{"compound": "BaMn2SbBi", "space_group": "P3m1, #156", "system": "keeping the CaMn2SbBi lattice", "method": "optB88-vdW", "density of states N(E) averaged over approximately EF ± 0.2 eV [states/eV per atom]": 0.462, "largest on-site spin moment [Bohr magnetons]": 3.297}
{"compound": "NbTa2AsO10", "space_group": "Pm, #6", "system": "at p = 10 GPa", "method": "r2SCAN", "mean atomic volume [Å3/atom]": 12.6}
{"compound": "Al2PAs", "space_group": "Pm", "system": "+0.8% uniaxial strain along [010]", "method": "PBE", "εs": 11.0}
{"compound": "NaHF2", "space_group": "R-3m, #166", "system": "-1.2% [0001] uniaxial strain", "method": "PBEsol", "remark": "without LO-TO splitting", "ω_max(Γ) [cm-1]": 1862, "experiment": "unstrained NaHF2 (R-3m): highest zone-centre phonon = 1500 cm⁻¹ (A2u, HF2 asymmetric stretch, broad band, vibrational and neutron spectroscopy)"}
{"compound": "GaTi6Sb", "space_group": "P-6m2, #187", "system": "at p = 7.5 GPa", "method": "PBE", "density of states N(E) averaged over approximately EF ± 0.2 eV [states/eV per atom]": 0.979}
{"compound": "B6N5As", "space_group": "R32, #155", "system": "at p = 1.5 GPa", "method": "HSE06@PBE", "calculated minimum direct band gap [eV]": 2.487}
{"compound": "Ge3N4", "space_group": "P31c", "system": "-2.25% uniaxial strain along [1-100]", "method": "HSE06@PBE", "calculated minimum direct band gap [eV]": 3.907}
{"compound": "Ge2N2O", "space_group": "Cmc2_1, #36", "system": "keeping the Ti2N2O lattice", "method": "PBE0", "calculated band gap [eV]": 3.41}
{"compound": "Ga4Al4N7P", "space_group": "Cm", "system": "-2.4% biaxial strain in the (010) plane", "method": "PBEsol", "average electron effective mass [m_e]": 0.24}
{"compound": "CuNa3Cl4", "space_group": "P-43m, #215", "method": "PBE", "bulk modulus B [GPa]": 22}
{"compound": "TiZr3N4", "space_group": "R-3m, #166", "system": "ε_biax = -1% in the (0001) plane", "method": "PET-OMat-S (machine-learned potential)", "strain energy Es [meV per atom]": 3.035, "mean in-plane normal stress in the tension-positive convention [GPa]": -4.236}
{"compound": "M-TaYO4", "space_group": "C2/c, #15", "method": "LDA", "calculated minimum direct band gap [eV]": 4.061, "experiment": "band gap = 5.0 eV (transmittance)"}
{"compound": "wurtzite InN", "space_group": "P63mc", "method": "GFN1-xTB (tight binding)", "bulk modulus B [GPa]": 77, "experiment": "bulk modulus = 126 GPa (powder)"}
{"compound": "AlSc5N6", "space_group": "C2/m, #12", "system": "-0.5% [100] uniaxial strain", "method": "PBE", "calculated minimum direct band gap [eV]": 0.218}
{"compound": "ZnLiN", "space_group": "F-43m, #216", "method": "GW (G₀W₀@PBE)", "calculated band gap [eV]": 1.46, "experiment": "band gap = 1.98 eV (photoacoustic spectroscopy)"}
{"compound": "CsCl-type AgLi", "space_group": "Pm-3m, #221", "method": "CHGNet 0.3.0 (machine-learned potential)", "mean atomic volume [Å3/atom]": 16.3, "experiment": "volume = 15.90 Å³/atom (diffraction)"}
{"compound": "C15 V2Zr", "space_group": "Fd-3m, #227", "system": "ε_biax = +1.2% in the (001) plane", "method": "MACE-MPA-0 (machine-learned potential)", "frequency of the lowest Γ-point optical mode (negative values denote imaginary frequencies) [cm-1]": -46.62}
{"compound": "GeBiSbTe4", "space_group": "I-4m2, #119", "system": "at p = 1 GPa", "method": "r2SCAN", "mean atomic volume [Å3/atom]": 31.9}
{"compound": "SnO2", "system": "freestanding sheet, uniaxial strain of +1% in the sheet plane, transverse to the shortest primitive vector", "method": "rSCAN", "electron affinity [eV]": 5.48}
{"compound": "ZnPbS2", "space_group": "R-3m, #166", "system": "ε_biax = -1.5% in the (0001) plane", "method": "rev-vdW-DF2", "remark": "doubtful: the gap is so narrow that the bands may be inverted", "average electron effective mass [m_e]": 0.28}
{"compound": "CdO", "space_group": "F-43m, #216", "method": "SevenNet-0 (machine-learned potential)", "bulk modulus B [GPa]": 88, "experiment": "CdO (Fm-3m): bulk modulus = 140 GPa"}
{"compound": "GeBr2", "system": "freestanding sheet", "method": "HSE06@PBE", "calculated band gap [eV]": 3.15}
{"compound": "L11 PtCo", "space_group": "R-3m, #166", "system": "treated as non-magnetic", "method": "RPBE", "density of states N(E) averaged over approximately EF ± 0.4 eV [states/eV per atom]": 2.158}
{"compound": "SnSrN2", "space_group": "P4/nmm, #129", "system": "keeping the SrTiN2 lattice", "method": "PBE", "calculated minimum direct band gap [eV]": 0.544}
{"compound": "SbO2", "space_group": "Fm-3m", "system": "at 16 GPa", "method": "LAK", "mean atomic volume [Å3/atom]": 11.3, "experiment": "SbO2 (Pna21) at ambient pressure: volume = 12.83 Å³/atom (diffraction)"}
{"compound": "Al3GaN4", "space_group": "Cm, #8", "system": "ε_biax = +0.5% in the (001) plane", "method": "HSE06@PBE", "calculated band gap [eV]": 4.79, "experiment": "Al3GaN4 (alloy, P63mc): band gap = 5.2 eV (film, doped, 295 K, photoluminescence)"}
{"compound": "CrV9O15F5", "space_group": "Amm2, #38", "method": "PBE+U", "formation energy per atom [eV per atom]": -2.63}
{"compound": "PbSnSSe", "space_group": "Amm2", "system": "at 4 GPa", "method": "PET-OMat-S (machine-learned potential)", "mean atomic volume [Å3/atom]": 24.9}
{"compound": "Al2CoPt", "space_group": "Fm-3m, #225", "method": "PBEsol", "density of states N(E) averaged over approximately EF ± 0.2 eV [states/eV per atom]": 0.432, "average Fermi velocity [10⁵ m/s]": 4.985, "spin polarization near EF [%]": -15.71, "largest on-site spin moment [Bohr magnetons]": 0.850}
{"compound": "Cu2SSe", "space_group": "P-6m2, #187", "system": "at p = 9 GPa", "method": "WC", "mean atomic volume [Å3/atom]": 16.8}
{"compound": "Sn2Cu5Ag", "space_group": "Pm, #6", "system": "ε_biax = -1% in the (010) plane", "method": "PET-MAD-S 1.6 (machine-learned potential)", "mean atomic volume [Å3/atom]": 14.7}
{"compound": "SnZrS2Se2", "system": "freestanding sheet, biaxial in-plane strain ε = -3%", "method": "SCAN", "remark": "doubtful", "electron work function [eV]": 6.04}